Simulation summary

stage-1 RbC8 by PBE+D3 => P-wave velocity 8.81 km s⁻¹, vT 5.28 km s⁻¹, Debye temperature θD 343 K; vs observed: Debye temperature 361.9 K (calorimetric, low-temperature calorimetry)
FeGa3 (P42/mnm) by BLYP => P-wave velocity 4.90 km s⁻¹, vT 2.89 km s⁻¹, Debye temperature θD 368 K; vs observed: Debye temperature 382 K (single crystal, calorimetric, T^3 term of heat capacity below 3 K)
B4C (Cm, #8) by AM05 => P-wave velocity 14.1 km s⁻¹, vT 8.77 km s⁻¹, Debye temperature θD 1485 K; vs observed: B4C (R-3m): longitudinal speed of sound 13.49 km/s (ceramic, hot pressed, 99.5% dense, ultrasonic), transverse speed of sound 8.74 km/s (ceramic, 298 K, hot-pressed, 97% purity, about 99% dense, unstressed, ultrasonic pulse-echo), Debye temperature 1480 K (polycrystal, from elastic constants, ultrasonic pulse-echo overlap)
zinc-blende ZnS by vdW-DF2 => P-wave velocity 5.15 km s⁻¹, vT 2.84 km s⁻¹, Debye temperature θD 334 K; vs observed: longitudinal speed of sound 5.38 km/s (sphalerite), transverse speed of sound 2.78 km/s (from the shear modulus and density), Debye temperature 315 K (cubic, 300 K)